tetragonal Fe2CoPt2Ni [No. 99] by PBEsol (remark: without LO-TO splitting) => highest zone-center phonon frequency 272 cm-1
tetragonal Fr2AgAuCl6 [No. 139] by PET-MAD-S 1.6 (machine-learned potential) (remark: without LO-TO splitting) => highest zone-center phonon frequency 313 cm-1
orthorhombic HgZn2SSe2 [No. 44] by Stillinger-Weber (force field) (remark: without LO-TO splitting) => highest zone-center phonon frequency 426 cm-1
CrNbCN [R3m] by PBEsol (remark: without LO-TO splitting) => highest zone-center phonon frequency 678 cm-1
monoclinic Ba2Cu2HfS5 [No. 12] by PET-MAD-S 1.6 (machine-learned potential) (remark: without LO-TO splitting) => highest zone-center phonon frequency 326 cm-1
tetragonal Y2Ni2Sn [No. 127] by SevenNet-l3i5 (machine-learned potential) (remark: without LO-TO splitting) => highest zone-center phonon frequency 200 cm-1
rhombohedral Y4PdZn2Al [No. 166] by PET-OMat-S (machine-learned potential) (remark: without LO-TO splitting) => highest zone-center phonon frequency 240 cm-1
monoclinic bismuth niobate [No. 15] by PBEsol (remark: without LO-TO splitting) => highest zone-center phonon frequency 737 cm-1; vs lab value: BiNbO4 (Pnna): highest zone-centre phonon = 894 cm⁻¹ (powder, Raman scattering at room temperature)
Ti3MoCu2 [P4/mmm] by EAM (force field) (remark: doubtful: it relaxed to a cell whose proportions differ from the given one's by over 8%; without LO-TO splitting) => highest zone-center phonon frequency 251 cm-1
hexagonal Ni2AuIn [No. 183] by PET-OMat-S (machine-learned potential) (remark: without LO-TO splitting) => highest zone-center phonon frequency 252 cm-1
tetragonal Cs2RuO2Cl4 [No. 139] by PBEsol (remark: without LO-TO splitting) => highest zone-center phonon frequency 894 cm-1
Pt2Ni8Ga [C2/m] by PBEsol (remark: without LO-TO splitting) => highest zone-center phonon frequency 268 cm-1
Mn2Rh6B [Fm-3m] by PET-OMat-S (machine-learned potential) (remark: without LO-TO splitting) => highest zone-center phonon frequency 637 cm-1
orthorhombic Fe2PdAl2B2 [No. 65] by PBEsol (remark: without LO-TO splitting) => highest zone-center phonon frequency 890 cm-1
monoclinic LaIrO4 [No. 14] by PBEsol (remark: without LO-TO splitting) => highest zone-center phonon frequency 683 cm-1
tetragonal CoGaGe [No. 129] by LDA (remark: doubtful; without LO-TO splitting) => highest zone-center phonon frequency 287 cm-1